With PBEsol, we obtain for a two-dimensional (2D) nanosheet of Pb2Pt2S3Se5 (remark: doubtful: it includes the strain energy of another functional's geometry) a ΔEf of -0.2 eV atom⁻¹. With revPBE, we obtain for Ti2RuAl3 in I-4m2 (remark: doubtful: it includes the strain energy of another functional's geometry) a ΔEf of -0.5 eV atom⁻¹. Calculations on LuCuNI in P3m1 with PBEsol yield a ΔEf of -0.8 eV atom⁻¹. Calculations on In4GaAs5 in Imm2 with PBEsol yield a ΔEf of -0.2 eV atom⁻¹. Experiment gives SnSe (Pnma) a formation enthalpy of -21.5 kcal/mol (298 K). Calculations on rock-salt SnSe in Fm-3m with PET-MAD-S 1.6 (machine-learned potential) yield a ΔEf of -0.4 eV atom⁻¹. Calculations on Ti2SiGe in Pmmm with LDA (remark: doubtful: it includes the strain energy of another functional's geometry) yield a ΔEf of -0.6 eV atom⁻¹. Experimentally, PtGe (Pnma) has a formation enthalpy of -90.79 kJ/mol (direct synthesis calorimetry). With PBE, we obtain for orthorhombic PtGe a ΔEf of -0.5 eV atom⁻¹. With LAK, we obtain for a two-dimensional (2D) nanosheet of CrAsS4 (remark: not the ground state; doubtful: it includes the strain energy of another functional's geometry) a ΔEf of -0.5 eV atom⁻¹.